According to PBEsol0, BaTe (barium monotelluride) (No. 225) (at the lattice parameters of SrTe) has a calculated band gap Eg of 2.23 eV.

According to GW (G₀W₀@PBE), HfSiC₂ (No. 156) has a calculated band gap Eg of 1.57 eV.

According to DFT (PBE), Al₂SnO₅ (No. 2) (biaxially strained by +0.8% in the (001) plane) has a calculated band gap Eg of 2.26 eV.

According to PBE0@PBE, AlB3N4 (Pmm2) (at 3 GPa) has a calculated band gap Eg of 4.25 eV.

At the HSE06@PBE level, Ta₃SbO₁₀ (No. 25) (+2.4% [001] uniaxial strain) shows a calculated band gap Eg of 2.69 eV.

At the WC level, KNaZn₂F₆ (No. 225) shows a calculated band gap Eg of 3.44 eV.

At the DFT (PBEsol) level, In₂AlAs₃ (No. 9) (biaxially strained by +2% in the (010) plane) (remark: doubtful: the gap is so narrow that the bands may be crossed or inverted) shows a calculated band gap Eg of 0.06 eV.

According to HSE06@PBE, tetragonal bismuth(III) oxychloride (+4.5% [110] uniaxial strain) has a calculated band gap Eg of 3.48 eV. When unstrained BiOCl (P4/nmm) is measured, the band gap is 3.2 eV (indirect).

According to r2SCAN meta-GGA, ScAlSiO (R-3m) has a calculated band gap Eg of 0.00 eV.

According to HSE06@PBE, In₂HfGeO₇ (No. 8) has a calculated band gap Eg of 4.14 eV.

According to SCAN, AlInO₃ (No. 167) (at the lattice parameters of ScInO₃) has a calculated band gap Eg of 1.63 eV.

According to PBE+D3(BJ), MgSnO₂ (No. 99) has a calculated band gap Eg of 1.46 eV.

According to r²SCAN+D4, ordered In₀.₇₅Ga₀.₂₅N (No. 6) has a calculated band gap Eg of 0.38 eV.

According to HSE06@PBE, YB3O6 (Ibam) (+2.4% biaxial strain in the (100) plane, other dimensions held) has a calculated band gap Eg of 6.84 eV.

At the HSE06@PBE level, HgZnSSe (No. 160) shows a calculated band gap Eg of 1.21 eV.

According to PBE0, ordered MgTe₀.₅S₀.₅ (No. 115) has a calculated band gap Eg of 3.14 eV.

According to r2SCAN meta-GGA, WMoS₂Se₂ (No. 6) (biaxially strained by +3% in the (001) plane) has a calculated band gap Eg of 0.50 eV. Measurements on WMoS2Se2 (alloy, P63/mmc) find an optical gap of 1.74 eV (nanostructure, UV-Vis absorbance).

At the LAK level, Cs₂SnBr₃I₃ (No. 42) (biaxially strained by +1.5% in the (001) plane) shows a calculated band gap Eg of 0.99 eV. When unstrained Cs2SnBr3I3 (cubic, Fm-3m) is measured, the band gap is 1.43 eV.

According to HSE06@PBE, MgCd₂ZnS₄ (No. 156) (biaxially strained by +1% in the (0001) plane) has a calculated band gap Eg of 2.63 eV.

At the PBEsol+U level, ordered Hf₀.₅Ti₀.₅O₂ (No. 115) shows a calculated band gap Eg of 2.61 eV. In experiments on Hf0.5Ti0.5O2 (orthorhombic, Pbcn), the optical gap is 3.42 eV (film, annealed, indirect allowed transition, XPS Hf:Ti 0.38:0.62, optical absorption).

At the GW (G₀W₀@PBE) level, ScTaO₄ (scandium orthotantalate) (No. 65) shows a calculated band gap Eg of 4.12 eV.

At the DFT (PBE) level, Ba₂TiSnO₆ (No. 25) (+1.6% [001] uniaxial strain) shows a calculated band gap Eg of 1.64 eV.

According to GW (G₀W₀@PBE), HfSSe (No. 11) (+1.6% [001] uniaxial strain) has a calculated band gap Eg of 1.32 eV.

At the DFT (PBEsol) level, SnWO5 (I4mm) shows a calculated band gap Eg of 2.17 eV.

According to HSE06@PBE, a 2D form of H₂CdO₂ (-1% in-plane biaxial strain) has a calculated band gap Eg of 3.85 eV.

According to DFT (PBE), SrPbTi₂O₆ (No. 225) has a calculated band gap Eg of 1.93 eV. In experiments on Pb0.5Sr0.5TiO3 (alloy), the optical gap is 3.55 eV (film).

According to GW (G₀W₀@PBE), B₆N₅As (No. 155) (under 4.5 GPa pressure) has a calculated band gap Eg of 2.35 eV.

At the optB88-vdW level, ordered In₀.₇₅Ga₀.₂₅As (No. 25) (biaxially strained by +2% in the (001) plane) shows a calculated band gap Eg of 0.00 eV. Experimentally, unstrained In0.75Ga0.25As (alloy, F-43m) has a band gap of 0.57 eV (13 K, photoluminescence).

At the DFT (PBE) level, ordered In₀.₂₅Al₀.₇₅N (No. 8) shows a calculated band gap Eg of 2.14 eV.

At the GW (G₀W₀@PBE) level, CsPbCl₂Br perovskite (No. 123) (-3% [100] uniaxial strain) shows a calculated band gap Eg of 2.48 eV. As measured, unstrained CsPbCl2Br (alloy, Pnma) has a band gap of 2.88 eV.

At the DFT-LDA level, NbMo₃C₂N₂ (No. 6) (biaxially strained by -0.8% in the (010) plane) shows a calculated band gap Eg of 0.00 eV.

At the DFT (PBE) level, KLaTi₂O₆ (No. 38) (+2% [100] uniaxial strain) shows a calculated band gap Eg of 1.83 eV.